First-principles data

1. cesium copper tribromide (CsCuBr3) (space group C2221, orthorhombic): PBE0 calculated smallest direct gap 1.391 eV
2. rock-salt ScAs (space group Fm-3m): PW91 density of states within about 0.2 eV of the Fermi level 0.131 states/eV per atom
3. TaPb2ScO6 (space group Pmm2, orthorhombic): PBEsol electron effective mass 0.32 electron masses
4. gallium(II) sulfide (GaS), ultrathin sheet: rev-vdW-DF2 ionization energy 6.27 eV
5. ZnHg2CdS4 (space group Cm, monoclinic): PBEsol calculated smallest direct gap 0.241 eV
6. MoCoBa2O6 (space group Fm-3m, cubic), at 4.5 GPa: PBEsol density of states within about 0.2 eV of the Fermi level 0.440 states/eV per atom, spin polarisation near the Fermi level -99.82 %, largest spin moment on one atom 2.631 μB; vs experiment: MoCoBa2O6 (Fm-3m) at ambient pressure: ordered moment 2 μB (for Co, 4 K, neutron diffraction)
7. Mn2RhGa (space group P4/mmm): PET-OMat-S (machine-learned potential) shear modulus (Hill average) 46.02 GPa, Young's modulus (Hill average) 124.3 GPa, Poisson's ratio (Hill average) 0.351
8. CoCuAl (space group P3m1): PBEsol (remark: doubtful) largest spin moment on one atom 1.170 μB
9. Sn2Cu3Ag3 (space group Pm, monoclinic): MACE-MPA-0 (machine-learned potential) (remark: without LO-TO splitting) highest zone-center phonon 158 cm⁻¹
10. SnMn6GeC2 (space group P4/mmm, tetragonal), uniaxially strained by +3% along [001], zero transverse strain: PBE magnetic moment 0.76 μB per atom; vs experiment: unstrained MnSn0.166667Ge0.166667C0.333333 (alloy, Pm-3m): saturation moment per atom 0.144 μB (1.8 K, isothermal magnetization M(H))
11. InCuO (space group Cmme): PBE volume 18.8 Å³ per atom
12. NbHfAl4C5 (space group R3m, rhombohedral): PBEsol volume 11.4 Å³ per atom